Calculations on a nanosheet of graphite (C) [#194] (2 layers) with LDA (remark: doubtful) yield a vacuum work function of 4.46 eV. Experimentally, C (graphene monolayer, P63/mmc) has a work function of 4.47 eV (monolayer, UPS).

Calculations on the (11-20) surface of Pb4CdSTe4 [R3m] (4.4 Å film) with HSE yield a valence band maximum below the vacuum level of 5.28 eV.

With EAM (force field), we obtain for a (001)-oriented surface of TiCu$_2$ [#63] (10.9 Å film) an E$_{surf}$ of 1.56 J m⁻².

Calculations on a C atom occupying a N lattice site (CN) in Ba$_3$NBi [#221] (25% C) with PBE+D4 yield a calculated occupied-unoccupied gap of 0.000 eV.

With GGA-PBEsol, we obtain for the (11-20) surface of InGaSb2 [P3m1] (6.7 Å film) a valence band maximum below the vacuum level of 4.94 eV.

With GGA-PBEsol, we obtain for Co$_4$HfZrGe$_4$ [#65] a volume of 14.2 Å3/atom.

Calculations on a Pb atom occupying an Al lattice site (PbAl) (next to 4 Ag and 8 Al) in AgAl$_3$ [#65] (1 in 24) with GGA-PBEsol yield a cell length a of 5.719 Å, a unit-cell parameter b of 8.076 Å, a length of lattice vector c of 2.899 Å, a mean dopant–neighbour distance over the 12 closest atoms of 2.988 Å and a lattice volume change on a per-atom basis of 2.770 %.

Calculations on the (010) surface of Sc2Pt3Si2 [Pbam] (4.4 Å film) with vdW-DF-cx yield a vacuum work function of 3.58 eV.

Calculations on a neutral As vacancy defect (VAs) (site 2 of 2) in Na$_2$LiGaAs$_2$ [#64] (24-atom cell) with GGA-PBE yield a calculated maximum gap around the Fermi energy of 0.379 eV and a calculated occupied-unoccupied gap of 0.000 eV.

With PW91, we obtain for the (100) surface of Ga3P2As [I-4m2] (5.8 Å film) (remark: doubtful: it includes the strain energy of another functional's geometry) an E$_{surf}$ of 0.72 J m⁻².

With PBE+D3(BJ), we obtain for Bi2Sb2SeSTe4 [Cm] a hole effective mass (harmonic mean over directions) of 0.099 m_0.

Calculations on a (010)-oriented surface of In$_2$Ga$_3$P$_5$ [#8] (8.0 Å film) with r²SCAN yield an E$_{vac}$ − E$_{CBM}$ of 3.96 eV.